At the r2SCAN level, Fe$_{3}$Sn$_{2}$S$_{2}$ in R$\bar{3}$m shows a volume of 17.0 Å³ per atom. At the r2SCAN level, CaDy2Ta2WN6 in Pnma shows a bulk modulus of 222 GPa. At the r2SCAN+rVV10 level, the (001) surface of KAu8Ga14 in I4/mmm shows a work function of 2.06 eV. According to r2SCAN+U, CaCu$_{3}$O$_{4}$ in Pm$\bar{3}$n has a free path beyond which half of the heat is carried at 300 K by the Boltzmann equation in r2SCAN+U of 57.9 nm and a share of the heat-carrying phonons' scattering that is by four-phonon collisions at 300 K by the Boltzmann equation in r2SCAN+U of 4.0 %. According to r2SCAN, BaCaNb2O6 in Pmn21 has a least plasma energy over polarisations of 4.12 eV, a ratio of the second-greatest to the greatest of the three principal plasma energies of 0.98, a share of sunlight that a flat surface absorbs of 43 %, a transmittance of daylight through a film 10 nm thick of 95 %, a plasmonic quality −ε1/ε2 at 633 nm of 1.55 and a reflectance at 633 nm of 56 %. At the PBE0, of the electrons alone, at long wavelengths level, LaScO$_{3}$ in R3c shows a refractive index of 2.070 and a birefringence of 0.073. Experiment gives LaScO3 (Pnma) a refractive index of 2.11 (film, ellipsometry at 400 nm). According to r2SCAN with the coupling to phonons, CsLaNi$_{4}$P$_{4}$ in P4/nmm has a Sommerfeld coefficient γ in r2SCAN of 24.06 mJ/(mol K²). According to r2SCAN, TiNi$_{11}$Be$_{8}$ in P4/mmm has a volume of 9.2 Å³ per atom. At the r2SCAN level, Cs$_{3}$KRe$_{2}$N$_{6}$ in C2/m shows a magnetic moment of 0.00 μB per atom. At the r2SCAN+U level, the (11$\bar{2}$3) surface of TiVO$_{3}$ in R3c shows a surface energy of 1.57 J/m². According to HSE06+D3, SiPOF$_{5}$ in Cm has a magnetic moment of 0.00 μB per atom. At the r2SCAN level, HgZnTe2 in I-42d shows a formation energy of -0.38 eV per atom. According to HSE06, BiInSe$_{3}$ in R3m has a calculated band gap of 1.22 eV. As measured, BiInSe3 (alloy, R-3m) has a band gap of 0.85 eV (film, optical). According to r2SCAN+rVV10, Ag$_{2}$MgGeTe$_{4}$ in I$\bar{4}$ has a shear modulus of 13 GPa and a Young's modulus of 36 GPa. According to LDA, the (001) surface of Sc$_{6}$Mg$_{2}$Zn in I4/mmm has a surface energy of 1.03 J/m². According to r2SCAN+rVV10, the (001) surface of Mg4InGa3Sb4Se4 in Pm has a surface energy of 0.51 J/m². At the r2SCAN+U level, Cu$_{2}$MoO$_{4}$ in P2/c shows a shear modulus of 27 GPa and a Young's modulus of 73 GPa. According to r2SCAN, ZnB4Se3 in No. 215 has a volume of 14.3 Å³ per atom. At the HSE06 level, Mg$_{3}$Al$_{2}$Sb$_{4}$ in P$\bar{3}$m1 shows a magnetic moment of 0.00 μB per atom. At the strained cells' levels (r2SCAN, without spin-orbit coupling) level, ZnSb$_{2}$ in Pna2$_{1}$ (temperature: 600, bands: hse06, carriers: electrons, doping: 19) shows an electrons' deformation potential of 1.6 eV. At the r2SCAN+U level, ZnV2WO6 in R3 shows a formation energy of -2.11 eV per atom. At the r2SCAN level, TlBiHf$_{2}$(BO$_{3}$)$_{4}$ in P$\bar{1}$ shows a density of 6.85 g/cm³, an energy above competing phases of 48 meV/atom and a cohesive energy of 6.44 eV/atom. According to PBEsol, with HSE06's band energies, CdBe$_{3}$Te$_{4}$ in I$\bar{4}$2m (carriers: holes) has a hole mobility from full matrix elements, along the best axis of 420 cm²/(V s), a hole mobility in the basal plane, where the crystal is tetragonal, trigonal or hexagonal of 420 cm²/(V s), a hole mobility along c, where the crystal is tetragonal, trigonal or hexagonal of 310 cm²/(V s), a weighted hole mobility, the mobility times the density-of-states mass to the power 3/2 of 72 cm²/(V s), a momentum relaxation time of holes of 87 fs and a size of the Seebeck coefficient with 10¹⁸ holes per cm³, by that model of 320 μV/K. At the a learned potential, quasi-harmonic to first order, on a structure that the potential relaxed and DFT didn't level, Ca4Re6O19 in I23 shows a mean linear thermal expansion at 300 K by a learned potential of 7.3 10⁻⁶/K, a mean linear thermal expansion from 300 to 1000 K by a learned potential of 8.5 10⁻⁶/K, a mean Grüneisen parameter at 300 K by a learned potential of 1.10, a thermal pressure coefficient at 300 K by a learned potential of 2.73 MPa/K, a thermal expansion along a at 300 K by a learned potential of 7.3 10⁻⁶/K and a thermal expansion along b at 300 K by a learned potential of 7.3 10⁻⁶/K. At the r2SCAN+U level, orthorhombic YFeO3 in Pnma shows a largest atomic moment of 3.94 μB, a magnetisation of 0.00 T and a lead of parallel spins over the best other order of -206 meV per magnetic atom. In the lab, it shows a saturation magnetisation of 0.011 T (300 K, weak ferromagnet, canted sublattices). At the r2SCAN, of the electrons alone, at long wavelengths level, BiAsO$_{4}$ in P2$_{1}$/m shows a birefringence of 0.171 and a refractive index of 2.043. In the lab, BiAsO4 (tetrarooseveltite, scheelite type, I41/a) shows a refractive index of 2.2 (at 589 nm, mean index). At the r2SCAN's bands fitted to HSE06's (with spin-orbit coupling) level, α-SnS (temperature: 600, bands: hse06, carriers: holes, doping: 19) shows a band gap of the bands used, in HSE06 with spin-orbit coupling of 1.16 eV. At the derived from HSE06 and from r2SCAN's bands fitted to HSE06's (with spin-orbit coupling) level, hexagonal GaN shows a calculated band gap with spin-orbit coupling of 3.19 eV. Measurements on it find a band gap of 3.39 eV (bulk). At the r2SCAN+rVV10 level, ThNi$_{2}$Sn$_{2}$ in P4/nmm shows a density of 10.02 g/cm³, an energy above competing phases of -20 meV/atom, a cohesive energy of 5.18 eV/atom and a states at Fermi level of 0.43 per eV per atom. At the strained cells' stresses (r2SCAN+rVV10) level, AuAsTe in C2/c (temperature: 600, carriers: holes, doping: 19) shows a longitudinal modulus, as AMSET was given it of 67 GPa. According to B3LYP, Li$_{2}$MgAlBTe$_{5}$ in C222$_{1}$ has a volume of 29.3 Å³ per atom. At the r2SCAN+rVV10 level, Cs2KTlF6 in Fm-3m shows a bulk modulus of 39 GPa.